Calculated properties

At the PBE+U level, SrVSiO5 (C2/c) shows a largest spin moment on one atom of 1.030 μB.
At the DFT (PBE) level, YTiAl2O6 (I-42m) (with the lattice vectors of YLuAl2O6) shows a largest spin moment on one atom of 0.876 μB.
At the PBE+U level, LiCr3Al8O17 (Cm) shows a largest spin moment on one atom of 2.900 μB.
At the HSE06 hybrid DFT level, Ba2FeTaO6 (P4/mmm) (remark: not the ground state) shows a largest spin moment on one atom of 4.237 μB.
According to DFT (PBEsol), a 2D sheet of Cr3CoS4Br4 (ε = +2.4% along the shortest lattice translation, zero transverse strain) has a largest spin moment on one atom of 2.669 μB, an energy relative to the unstrained cell of 4.870 meV/atom and a uniaxial stress, positive in tension of 2.503 N/m.
According to mBJ, colquiriite-type LiCaVF6 (P-31c) has a largest spin moment on one atom of 1.776 μB.
At the DFT (PBE) level, YCoSn4 (Cmmm) shows a largest spin moment on one atom of 0.000 μB.
At the PBE+U level, EuHg2P4 (Fddd) shows a largest spin moment on one atom of 6.760 μB.
At the r2SCAN+rVV10 level, MnS (I-4m2) shows a largest spin moment on one atom of 4.238 μB. Experiment gives MnS (α, Fm-3m) an ordered moment of 5 μB (for Mn, low temperature, neutron diffraction).
According to DFT-LDA, ilmenite-type MnGeO3 (R-3) (-3.6% uniaxial strain parallel to [0001]) has a largest spin moment on one atom of 4.329 μB. As measured, unstrained MnGeO3 (R-3) has an ordered moment of 4.6 μB (for Mn, 4.2 K, time-of-flight neutron powder diffraction).
According to PBEsol+U, Zn2Ni3O5 (R-3m) (in the ferromagnetic phase) has a largest spin moment on one atom of 1.769 μB.
At the PW91 level, CrVO4-type PVO4 (-1.2% uniaxial strain parallel to [100]) (remark: not the ground state) shows a largest spin moment on one atom of 1.909 μB. Measurements on unstrained PVO4 (Cmcm) find an ordered moment of 0.8 μB (for V, 2 K, neutron powder diffraction).